First-principles data

Q: What does PBEsol give for WMo3N4 (P-3m1) (remark: without LO-TO splitting)?
A: The maximum zone-center phonon frequency (no LO-TO splitting) is 610 1/cm.

Task: estimate the r2SCAN result for Al1 N1 Ti2 (No. 166).
Answer: near-Fermi-level density of states (DOS, window half-width ≈ 0.2 eV) 0.436 states/eV per atom, mean carrier speed at the Fermi energy 3.491 10⁵ m/s, direction-averaged Drude plasma frequency 3.762 eV, in-plane Drude plasma frequency 3.770 eV, unscreened plasma frequency along c 3.744 eV and product of resistivity and electron mean free path, averaged over directions 14.92 10⁻¹⁶ Ω m²

Experiment gives unstrained GaAs0.4P0.6 (alloy, F-43m) a band gap of 2.1 eV (300 K).
Task: estimate the HISS result for As2 Ga5 P3 (No. 44) (on the lattice of In5P3As2).
Answer: computed bandgap energy 0.51 eV

Task: estimate the LDA result for Cd6 Ga2 N1 (No. 225).
Answer: frequency of the lowest Γ-point optical mode (negative values denote imaginary frequencies) -31.97 1/cm

Task: estimate the HSE06+D3 result for C1 Cl1 F3 (No. 36) (at 2 GPa).
Answer: maximum first-shell bond length around fluorine 1.333 Å and ΔV/V -15.90 %

Task: estimate the vdW-DF2 result for Nb2 P4 Ta1 W1 (No. 42).
Answer: near-Fermi-level density of states (DOS, window half-width ≈ 0.2 eV) 0.349 states/eV per atom

In the lab, AlN (F-43m) shows a = 4.37 Å (zincblende). In the lab, AlN (wurtzite, P63mc) shows a density of 3.3 g/cm³ (298 K).
Q: What does r2SCAN give for zinc-blende AlN?
A: The unit-cell parameter a is 4.370 Å, the ρ is 3.262 g/cm3, the mean distance to the closest neighbouring atom is 1.892 Å and the mean interatomic distance between nitrogen and its 4 nearest neighbouring atoms is 1.892 Å.

Task: estimate the SevenNet-0 (machine-learned potential) result for Cs2 F6 Na1 Tl1 (No. 225) (remark: without LO-TO splitting).
Answer: maximum zone-center phonon frequency (no LO-TO splitting) 421 1/cm

Q: What does r2SCAN give for Ca1 Cu2 Te2 (No. 164)?
A: The formation energy from the elements is -0.74 eV per atom.

Q: What does SevenNet-l3i5 (machine-learned potential) give for Al1 Se1 Te3 Tl1 Zn1 (No. 1)?
A: The isotropic shear modulus μ (Hill approximation) is 12.04 GPa, the E$_{VRH}$ is 31.49 GPa, the Poisson's ratio (Hill) is 0.308, the polycrystalline longitudinal sound velocity is 2.782 km s⁻¹, the aggregate shear-wave velocity V$_{S}$ is 1.465 km s⁻¹ and the Debye temperature derived from elastic moduli is 153.5 K.

Task: estimate the r2SCAN result for CaYS2 (P4/mmm).
Answer: near-Fermi-level density of states (DOS, window half-width ≈ 0.2 eV) 0.280 states/eV per atom, mean carrier speed at the Fermi energy 8.088 10⁵ m/s, isotropic shear modulus μ (Hill approximation) 53.38 GPa, E$_{VRH}$ 131.2 GPa, second-order elastic constant C$_{11}$ 145.4 GPa and second-order elastic constant C$_{12}$ 73.93 GPa

Task: estimate the r2SCAN result for Bi1 F6 K2 Rb1 (No. 146) (+1% biaxial strain in the (11-20) plane).
Answer: frequency of the lowest Γ-point optical mode (negative values denote imaginary frequencies) 79.16 1/cm, mean electronic dielectric constant ε$_{∞}$ 2.102 and orientationally averaged refractive index in the long-wavelength limit 1.450

Task: estimate the HSEsol result for Hf2 N2 S1 (No. 164) (at 8 GPa).
Answer: computed direct band gap 2.887 eV

Q: What does HSE06 give for Ag1 Ga2 Zr1 (No. 123)?
A: The second-order elastic constant C$_{13}$ is 76.72 GPa, the second-order elastic constant C$_{33}$ is 176.3 GPa, the second-order elastic constant C$_{44}$ is 65.73 GPa, the Poisson's ratio (Hill) is 0.277, the polycrystalline longitudinal sound velocity is 4.841 km s⁻¹ and the aggregate shear-wave velocity V$_{S}$ is 2.689 km s⁻¹.

Experimentally, ScVO4 (I41/amd) has an optical gap of 3.49 eV (77 K, lowest band of the luminescence excitation spectrum).
Task: estimate the LDA result for scheelite-type ScVO4 (I41/a).
Answer: computed bandgap energy 2.44 eV

Q: What does r2SCAN give for CoNi2Mn (R-3m)?
A: The frequency of the lowest Γ-point optical mode (negative values denote imaginary frequencies) is 46.99 1/cm.